DFT results

Within r²SCAN, Y3Pb in #221 is found to have a B_0 of 49 GPa.
Within r²SCAN+rVV10, Gd3MgAu4 in #229 is found to have a B_0 of 92 GPa.
Within GGA-PBE, C49-TiSi2 is found to have a B_0 of 130 GPa. In the lab, TiSi2 (Fddd) shows a bulk modulus of 148.9 GPa (single crystal, Hill average of Nakamura's measured elastic constants).
Tl2CdSnTe4 in #121 was studied in r²SCAN+rVV10, where its B_0 equals 27 GPa.
Zr2BI in #194 (no spin) was studied in r²SCAN, where its B_0 equals 91 GPa.
Li2CdSnS4 in #31 was studied in r²SCAN+rVV10, where its B_0 equals 42 GPa.
orthorhombic LaLuO3 (no spin) was studied in r²SCAN, where its B_0 equals 155 GPa.
Within r²SCAN+rVV10, HfVF8 in Cccm is found to have a B_0 of 41 GPa.
Within r²SCAN, EuPtCd2Ge in I4mm is found to have a B_0 of 74 GPa.
Within r²SCAN, Re4BC in #187 is found to have a B_0 of 400 GPa.
LaCr2Si2C in #123 (no spin) was studied in r²SCAN, where its B_0 equals 163 GPa.
Within r²SCAN+rVV10, anti-K2NiF4-type Ca4Bi2O is found to have a B_0 of 51 GPa.
KFe2Se3 in #63 was studied in r²SCAN, where its B_0 equals 19 GPa.
NaGdRu4P4 in P4/mmm was studied in r²SCAN, where its B_0 equals 115 GPa.
Within r²SCAN+rVV10, NaTlSe3 in Cmc21 is found to have a B_0 of 26 GPa.
Within r²SCAN, CsCl-type LuPd is found to have a B_0 of 110 GPa.